Calculated properties

r²SCAN predicts that WReS<sub>4</sub> (P-6m2, #187) has a density of states within about 0.2 eV of the Fermi level of 0.368 states/eV per atom, a spin polarisation near the Fermi level of 74.81 % and a largest spin moment on one atom of 0.840 μB. PBE gives ZrHf<sub>3</sub>O<sub>8</sub> (C2/m, #12) (under an applied pressure of 6 GPa) a theoretical smallest direct gap of 3.679 eV. MACE-MPA-0 (machine-learned potential) predicts that WRu (Imma, #74) has an energy relative to the R-3m order of -47.66 meV/atom. MACE-MPA-0 (machine-learned potential) predicts that Li<sub>4</sub>In<sub>2</sub>GaAs (R-3m, #166) has an elastic constant C44 of 9.37 GPa. PBEsol gives SrPbNb<sub>2</sub>O<sub>6</sub> (P4/mmm, #123) (under uniaxial strain of -1% in the [001] direction) a density of states within about 0.2 eV of the Fermi level of 0.302 states/eV per atom. PBE predicts that hcp Li (P63/mmc) has a density of states within about 0.2 eV of the Fermi level of 0.492 states/eV per atom and a mean Fermi velocity of 7.642 10⁵ m/s. PBE predicts that La<sub>2</sub>CoTiO<sub>6</sub> (Fm-3m, #225) (remark: not the ground state) has a largest spin moment on one atom of 2.460 μB. As measured, La2CoTiO6 (P21/c) has an ordered moment of 2.88 μB (for Co, 1.5 K, neutron powder diffraction). RPBE gives a 2D slab of GeSe (lattice parameters set to SnSe values) a lowest optical phonon at the zone centre (negative if imaginary) of 67.38 cm⁻¹. PET-OMat-S (machine-learned potential) predicts that RuNi<sub>3</sub>Si<sub>8</sub> (Cmmm, #65) has a volume of 13.8 Å³/atom. PET-OMat-S+D3(BJ) (machine-learned potential) gives IrSbTe (Pca2<sub>1</sub>, #29) a lowest optical phonon at the zone centre (negative if imaginary) of 91.20 cm⁻¹. PBEsol gives Cd<sub>2</sub>ZnSe<sub>3</sub> (P3m1, #156) ((11-20) plane strained biaxially by -0.75%) a strain normal to the (11-20) plane of 0.832 %. PBE gives Si<sub>3</sub>Sn (P3m1, #156) (under an applied pressure of 1.5 GPa) a density of states within about 0.4 eV of the Fermi level of 0.091 states/eV per atom. PBEsol predicts that CrMoN2 (Pmm2) (-0.5% biaxial strain in the (001) plane) has a volume of 8.8 Å³/atom. PET-OMat-S (machine-learned potential) predicts that CuMnOS (Pm) (remark: doubtful) has a volume of 14.8 Å³/atom. PBE0 gives tetragonal BaTiO<sub>3</sub> ((100) biaxial strain, ε<sub>∥</sub> = +1%, ε<sub>⊥</sub> = 0) a theoretical smallest direct gap of 4.542 eV. Measurements on unstrained BaTiO3 (tetragonal, P4mm) find a smallest direct gap of 3.13 eV (single crystal, 298 K, from k^2 extrapolation, optical absorption edge). PBE+U predicts that BaLaNi2O5 (P4/mmm) has a largest spin moment on one atom of 1.640 μB. HSE03 gives TiO<sub>2</sub> (P3<sub>2</sub>21, #154) a theoretical smallest direct gap of 4.739 eV. In the lab, TiO2 (anatase, I41/amd) shows a smallest direct gap of 3.5 eV. revPBE gives Zn2SeTe (P3m1) a formation energy of -0.56 eV/atom. revPBE predicts that PbZnSeTe (Fmmm) (at 6 GPa) has a density of states within about 0.2 eV of the Fermi level of 0.459 states/eV per atom. PET-OMAD-S+D3(BJ) (machine-learned potential) gives InGa<sub>3</sub>O<sub>6</sub> (R3, #146) ((0001) biaxial strain, ε<sub>∥</sub> = +3%, ε<sub>⊥</sub> = 0) an energy relative to the unstrained cell of 27.80 meV/atom and a mean in-plane stress, positive in tension of 13.53 GPa. PBEsol gives Ga<sub>3</sub>V<sub>3</sub>N<sub>8</sub> (P-6, #174) (remark: doubtful: the gap is so narrow that the bands may be crossed or inverted) a theoretical band gap of 0.04 eV. PBE gives Al6AsP2Sb3 (Cm) (+0.8% uniaxial strain along [001]) an electron effective mass of 0.12 m_e. BLYP predicts that KSbS2 (C2/c) (+2.25% shear strain between [001] and [010]) has an electron effective mass of 0.50 m_e. PBEsol gives HfC (R3m, #160) ((11-20) plane strained biaxially by +1.2%) a strain normal to the (11-20) plane of -1.424 %.